Computed values

Task: estimate the r²SCAN0 result for M'-YTaO<sub>4</sub> (P2/c, No. 13).
Answer: computed VBM–CBM gap 6.89 eV
When it is measured, the optical gap is 5.1 eV (at an unstated temperature, from absorption and luminescence, on a powder).

Q: What does rVV10 give for A15 V<sub>3</sub>Ir?
A: The unit-cell parameter a is 4.810 Å.
Experiment gives it a = 4.785 Å (Cr3Si type).

Task: estimate the rVV10 result for antifluorite Rb2O (Fm-3m).
Answer: E<sub>f</sub> -1.12 eV/atom
As measured, it has a formation enthalpy of -339 kJ/mol (298 K).

Q: What does PET-OMATPES (a learned potential that was trained on r²SCAN), at its own relaxed structure and not DFT's give for C15 ScIr<sub>2</sub> (Fd-3m, No. 227)?
A: The E<sub>f</sub> is -0.81 eV/atom.
Experiment gives it a formation enthalpy of -199 kJ/mol, or -0.687 eV per atom (by direct synthesis calorimetry).

Q: What does r²SCANh give for YAlO3 (Pnma)?
A: The K<sub>0</sub> is 215 GPa.
Experimentally, it has a bulk modulus of 192 GPa (isothermal equation of state from diffraction to 8.8 GPa).

Q: What does revTPSS give for Co<sub>2</sub>VGa (Fm-3m, No. 225)?
A: The E<sub>f</sub> is -0.38 eV/atom.
Measurements on Co2VGa (Fm-3m) find a formation enthalpy of -113.6 kJ/mol (powder, 298 K, high-temperature direct synthesis calorimetry).

Task: estimate the PBE+D3 result for yellow InCl.
Answer: E<sub>f</sub> -0.92 eV/atom
Experiment gives InCl (P213) a formation enthalpy of -186.2 kJ/mol (298.15 K).

Task: estimate the HSE result for 1T-TiTe<sub>2</sub> (on the r2SCAN+rVV10 structure).
Answer: computed VBM–CBM gap 0.00 eV
When it is measured, the band gap is 0 eV (metallic, no gap).

Q: What does BEEF-vdW give for RuSe2 (Pa-3)?
A: The E<sub>f</sub> is -0.37 eV/atom.
As measured, it has a formation enthalpy of -160 kJ/mol (at 298 K, from decomposition pressures).

Task: estimate the r²SCAN+D4 result for cubic Cu<sub>3</sub>N (remark: the highest polar mode's).
Answer: TO phonon frequency at Γ 680 cm⁻¹

Q: What does BEEF-vdW give for CdSc<sub>2</sub>S<sub>4</sub> thiospinel?
A: The atomic volume is 22.9 A^3/atom.

Q: What does HSE give for Tl<sub>3</sub>AsSe<sub>3</sub> (R3m, No. 160) (on the r2SCAN+rVV10 structure)?
A: The computed VBM–CBM gap is 1.03 eV.
When it is measured, the band gap is 1.3 eV.

Task: estimate the optB86b-vdW result for monoclinic CuF<sub>2</sub>.
Answer: unit-cell parameter a 3.350 Å, cell parameter along the b axis 4.573 Å, length of lattice vector c 5.339 Å and interaxial angle β 120.38 degrees
Experimentally, CuF2 (P21/c) has a = 3.302, b = 4.56, c = 5.352 Å (295 K, powder X-ray diffraction, on the paper's own axes).

Task: estimate the LC-ωPBE result for CsTa3O6(SeO3)2 (P-3m1) (on the r2SCAN structure).
Answer: computed VBM–CBM gap 9.66 eV

Q: What does GGA-PBE give for La<sub>5</sub>Ge<sub>3</sub> (P6<sub>3</sub>/mcm, No. 193)?
A: The E<sub>f</sub> is -0.70 eV/atom.

Task: estimate the vdW-DF-cx result for Bi<sub>2</sub>CdS<sub>4</sub> (C2/m, No. 12).
Answer: unit-cell parameter a 13.028 Å, cell parameter along the b axis 3.974 Å, length of lattice vector c 14.504 Å and interaxial angle β 116.57 degrees
Experimentally, it has a = 13.12, b = 3.986, c = 14.623 Å (single crystal, 296.2 K, single-crystal X-ray diffraction, on the paper's own axes).

Task: estimate the PBE+D3 result for xenotime-type LuPO<sub>4</sub>.
Answer: polycrystalline shear modulus G 70.2 GPa, Young's modulus of a randomly oriented polycrystal 182 GPa, polycrystalline Poisson's ratio ν 0.300, elastic tensor component C<sub>11</sub> 286 GPa, elastic tensor component C<sub>12</sub> 30.3 GPa and elastic tensor component C<sub>13</sub> 102 GPa
Measurements on LuPO4 (I41/amd) find a shear modulus of 73.3 GPa (Hill average of elastic constants measured by Brillouin scattering), a Young's modulus of 192.1 GPa (Hill average of elastic constants measured by Brillouin scattering), a Poisson's ratio of 0.31 (Hill average of elastic constants measured by Brillouin scattering), a C11 of 320 GPa (Brillouin scattering), a C12 of 36 GPa (Brillouin scattering) and a C13 of 115 GPa (Brillouin scattering).

Task: estimate the BLYP result for BaHgSe<sub>2</sub> (Pmc2<sub>1</sub>, No. 26).
Answer: unit-cell parameter a 4.532 Å, cell parameter along the b axis 15.580 Å and length of lattice vector c 7.914 Å
Experimentally, it has a = 4.358, b = 14.881, c = 7.59 Å (153 K, diffraction, on the paper's own axes).

Q: What does HSE give for Sr(NO<sub>3</sub>)<sub>2</sub> (Pa-3, No. 205) (on the r2SCAN structure) (remark: on the structure from r²SCAN)?
A: The high-frequency dielectric constant is 2.42.
When Sr(NO3)2 (Pa-3) is measured, the electronic permittivity is 2.46.

Q: What does DFT-LDA give for KEuGeS4 (P21)?
A: The Eu spin magnetic moment m<sub>s</sub> is 6.45 μ_B.

Task: estimate the r²SCAN result for Ba5Ta4O15 (P-3m1).
Answer: E<sub>coh</sub> 6.81 eV/atom

Task: estimate the r²SCAN+D3 result for γ'-Bi<sub>2</sub>MoO<sub>6</sub> (remark: D3 may have made this false).
Answer: unit-cell parameter a 17.189 Å, cell parameter along the b axis 22.436 Å, length of lattice vector c 5.565 Å and interaxial angle β 90.46 degrees

Q: What does vdW-DF3-opt2 give for Zr<sub>5</sub>Ge<sub>3</sub> (P6<sub>3</sub>/mcm, No. 193)?
A: The atomic volume is 19.6 A^3/atom.

Task: estimate the HSEsol result for clinopyroxene LiCrGe<sub>2</sub>O<sub>6</sub> (P2<sub>1</sub>/c, No. 14).
Answer: computed E<sub>g</sub> (direct) 4.71 eV